{"formula": "Pb2TiVS6", "sg": "Pmm2", "xc": "DFT-LDA", "DOS at EF [states/eV per atom]": 0.324, "DOS spin polarization near EF [%]": 73.48, "maximum local spin moment [μ_B]": 0.683}
{"formula": "monoclinic ScNb3", "sg": "P2/m", "case": "uniaxial strain ε = -2% along [100]", "xc": "DFT (PBEsol)", "lattice parameter a [Å]": 2.788, "b-axis length [Å]": 4.703, "cell parameter along the c axis [Å]": 5.640, "D_calc [g/cm3]": 7.359, "average nearest-neighbor distance ⟨dNN⟩ [Å]": 2.788, "min. Nb–1NN distance [Å]": 2.788}
{"formula": "trigonal TaSi2C3", "sg": "P3m1", "case": "+0.5% (0001) biaxial strain", "xc": "DFT-LDA", "D(E) averaged from about 0.2 eV below to about 0.2 eV above EF [states/eV per atom]": 0.406}
{"formula": "orthorhombic indium bismuthide", "sg": "Pmmn", "xc": "DFT (PBEsol)", "volume per atom [Å^3/atom]": 29.0, "expt.": "InBi (P4/nmm): volume = 29.88 Å³/atom (diffraction)"}
{"formula": "rhombohedral scandium aluminate", "sg": "R-3", "case": "at 4.5 GPa", "xc": "DFT (PBEsol)", "volume per atom [Å^3/atom]": 9.8, "expt.": "ScAlO3 (Pnma) at ambient pressure: volume = 9.30 Å³/atom (283 K, diffraction)"}
{"formula": "Pb4As", "sg": "I4/mmm", "case": "+4.5% shear strain between [100] and [001]", "xc": "SevenNet-0 (machine-learned potential)", "strain energy per atom [meV per atom]": 1.324, "σ_shear [GPa]": 0.312}
{"formula": "tetragonal Sc6Co7Tl16", "sg": "I4/mmm", "xc": "DFT (PBE)", "volume per atom [Å^3/atom]": 20.9}
{"formula": "cubic LiAlCr4S8", "sg": "F-43m", "xc": "DFT (PBE)", "effective mass of electrons [m0]": 0.52}
{"formula": "delafossite AgTaN2", "sg": "R-3m", "case": "-0.5% biaxial strain in the (11-20) plane", "xc": "DFT (r2SCAN)", "remark": "doubtful", "effective mass of electrons [m0]": 0.37}
{"formula": "rhombohedral B6N5P", "sg": "R3", "case": "-1.2% (0001) biaxial strain", "xc": "GFN1-xTB (tight binding)", "remark": "doubtful", "effective mass of electrons [m0]": 3.91}
{"formula": "tetragonal Na2ScBiSb", "sg": "P4/nmm", "case": "at 0.5 GPa", "xc": "PET-OMAD-S (machine-learned potential)", "volume per atom [Å^3/atom]": 29.3}
{"formula": "W2Mo2S5Se3", "case": "freestanding sheet, in-plane uniaxial ε = +2.4%, ⊥ shortest lattice translation", "xc": "Stillinger-Weber (force field)", "strain energy per atom [meV per atom]": 5.579, "uniaxial membrane stress (negative in compression) [N/m]": 2.503}
{"formula": "trigonal ordered SnS0.5Se1.5", "sg": "P-3m1", "case": "P-3m1 atomic arrangement with 12% mixed pairs", "xc": "PBE+D3(BJ)", "energy relative to the P3m1 ordering [meV per atom]": 0.232}
{"formula": "rock-salt gallium nitride", "case": "-4.5% biaxial strain in (001), no Poisson relaxation", "xc": "DFT (PBE)", "calculated lowest direct band-gap energy E_dir [eV]": 3.282, "expt.": "unstrained GaN (2H, P63mc): band gap = 3.39 eV (300 K)"}
{"formula": "YIn2AlN4", "sg": "P2/m", "xc": "DFT-LDA", "lowest zone-center optical phonon frequency (negative if imaginary) [cm⁻¹]": -98.06}
{"formula": "hexagonal gadolinium oxide", "sg": "P6/mmm", "xc": "rigid-ion Morse (force field)", "volume per atom [Å^3/atom]": 19.7, "expt.": "Gd2O3 (Ia-3): volume = 15.70 Å³/atom (diffraction)"}
{"formula": "cubic GeTiO3", "sg": "Pm-3m", "xc": "DFT (PBEsol)", "remark": "doubtful", "effective mass of electrons [m0]": 0.27}
{"formula": "ordered Mg0.5Cd0.5Cl2", "case": "freestanding sheet, in-plane uniaxial ε = +2%, ⊥ shortest lattice translation", "xc": "DFT (PBEsol)", "lowest zone-center optical phonon frequency (negative if imaginary) [cm⁻¹]": 69.40}
{"formula": "hexagonal Ir2Si", "sg": "P63/mmc", "case": "at 20 GPa", "xc": "AM05", "calculated energy gap [eV]": 0.00}
{"formula": "orthorhombic MgPdO2", "sg": "Pmna", "xc": "SevenNet-0 (machine-learned potential)", "modulus of rigidity (Hill average) [GPa]": 29.72, "Young's modulus (Voigt–Reuss–Hill average) [GPa]": 82.39, "Poisson's ratio (Hill)": 0.386, "isotropic aggregate VP [km s⁻¹]": 5.449, "vt (polycrystal) [km s⁻¹]": 2.348, "elastic-constant Debye temperature TD [K]": 340.1}
{"formula": "tetragonal YIn2BN4", "sg": "I4/mmm", "xc": "DFT (PBE)", "elastic stiffness constant C11 [GPa]": 125.8, "elastic stiffness constant C12 [GPa]": 50.76, "elastic stiffness constant C13 [GPa]": 127.2, "elastic stiffness constant C33 [GPa]": 476.6, "elastic stiffness constant C44 [GPa]": -3.95}
{"formula": "trigonal ordered ZnSe0.5Te0.5", "sg": "P3m1", "xc": "PBE+D3+U", "effective mass of electrons [m0]": 0.12}
{"formula": "Pd2LiBi", "sg": "Fm-3m", "xc": "DFT (PBEsol)", "D_calc [g/cm3]": 10.62, "average nearest-neighbor distance ⟨dNN⟩ [Å]": 2.793, "lattice parameter a [Å]": 6.449, "mean Li-site bond distance (CN = 8) [Å]": 2.793}
{"formula": "NbMoN2", "sg": "P-3m1", "case": "+3% uniaxial strain along [0001], other dimensions held", "xc": "DFT (PBE)", "calculated energy gap [eV]": 0.00}
{"formula": "CoF3", "sg": "R-3c", "xc": "SevenNet-0 (machine-learned potential)", "remark": "doubtful", "volume per atom [Å^3/atom]": 14.2, "expt.": "volume = 12.09 Å³/atom (diffraction)"}
{"formula": "orthorhombic SrHgPBr", "sg": "Pmm2", "case": "uniaxially strained by +2% along [010], zero transverse strain", "xc": "revPBE+D3(BJ)", "strain energy per atom [meV per atom]": 1.855, "σ (uniaxial, tension positive) [GPa]": 1.041}
{"formula": "monoclinic Zn3Al2SnO8", "sg": "Cm", "xc": "AM05", "remark": "doubtful: it includes the strain energy of another functional's geometry", "enthalpy of formation [eV per atom]": -2.01}
{"formula": "orthorhombic Fe2CoPt", "sg": "Pmmm", "xc": "EAM (force field)", "lowest zone-center optical phonon frequency (negative if imaginary) [cm⁻¹]": 86.82}
{"formula": "defect chalcopyrite zinc thiogallate", "xc": "PET-OMat-S (machine-learned potential)", "enthalpy of formation [eV per atom]": -0.74}
{"formula": "trigonal ordered Ga0.5Al0.5N", "sg": "P3m1", "xc": "DFT (PBEsol)", "calculated lowest direct band-gap energy E_dir [eV]": 2.643}
{"formula": "trigonal Sn2S2SeTe", "sg": "P3m1", "xc": "rVV10", "lowest zone-center optical phonon frequency (negative if imaginary) [cm⁻¹]": -174.0}
{"formula": "orthorhombic CoNiGeSi", "sg": "Pmn21", "case": "uniaxial strain ε = +2.4% along [010]", "xc": "MS2", "D(E) averaged from about 0.2 eV below to about 0.2 eV above EF [states/eV per atom]": 0.336}